DFT results

Formula; Space group; Functional; Mean atomic volume [Å3/atom]; expt.
tetradymite-type Sb₂SeTe₂; -; PBE+D3(BJ); 29.7; volume = 30.32 Å³/atom (302 K, diffraction)
fluorite-type MgF2; Fm-3m; GGA-PBEsol; 10.0; MgF2 (P42/mnm): volume = 10.73 Å³/atom (diffraction)
C₅Ge; P3m1; SevenNet-0 (machine-learned potential); 7.3; -
AsNi₂Sb; P-6m2; r²SCAN; 15.7; -
TiNbC; P3m1; PET-OMAD-S (machine-learned potential); 13.3; -
ZnCdHg8S10; C222; PET-MAD-S 1.6+D3(BJ) (machine-learned potential); 24.9; -
GeSiP2; Cm; PET-MAD-S 1.6 (machine-learned potential); 16.8; -
AgAsBiCl; R3m; PBE+D3(BJ); 24.4; -
wurtzite MgO; P63mc; GGA-PBEsol; 11.8; MgO (Fm-3m): volume = 9.31 Å³/atom (296 K, diffraction)
Na6AsPS8; P-4; GGA-PBEsol; 21.1; -
As₂Ga₂In₃P₃; Imm2; PET-MAD-S 1.6 (machine-learned potential); 24.5; -
GeNiPd; P4/nmm; r²SCAN; 13.5; -